We ran r2SCANh on Bi3Br2O4Rb (Amm2) and found that its ΔEf is -1.4 eV atom⁻¹.

When nickel tantalate (NiTa2O6) (P2_1/c) is calculated with r2SCAN+U (remark: the magnetic order is undecided), the maximum on-site magnetic moment is 1.70 μ_B, the magnetic polarization J is 0.23 T and the magnetic energy difference ΔE = E_other − EFM (lowest-energy other order) is 0.0 meV per magnetic atom. In the lab, NiTa2O6 (P42/mnm) shows an ordered moment of 1.93 μB (for Ni, at 2 K, by neutron diffraction, on a powder).